crystal & symmetry & theory & result & experimental value \\
\hline
K$_{4}$LiNb$_{3}$O$_{10}$ & P6$_{3}$mc & HSE & theoretical band gap 4.4 eV & - \\
Mg2Pd5HgPb2 & R3m & r²SCAN & density 11.18 g/cm³; cohesive energy 3.42 eV/atom; states at Fermi level 0.395 per eV per atom & - \\
ZrV2O7 & Pa-3 & HSE & theoretical least direct gap 4.18 eV; density 2.89 g/cm³ & optical gap 2.05 eV (ceramic, 298 K, UV-vis absorption), density 3.0223 g/cm³ (cubic, ceramic, 300 K, XRD Rietveld refinement) \\
BeB2CN4 & Cm & r2SCAN+rVV10 & magnetic moment 0.0 μB per atom & - \\
BaHgGeSe4 & Ama2 & HSE & theoretical band gap 2.1 eV & optical gap 2.49 eV (at an unstated temperature) \\
AgOPTh & P4/nmm & HSE & theoretical band gap 0.4 eV & - \\
Ca$_{3}$Hf$_{8}$Li$_{2}$N$_{12}$ & R-3m & r2SCAN+rVV10 & ratio of the second-greatest to the greatest of the three principal plasma energies 1 & - \\
Y6Ru2N3 & P4/mmm & r2SCAN+rVV10 & highest plasma frequency of any direction 4.44 eV; difference between the highest and the lowest plasma frequency 3.24 eV & - \\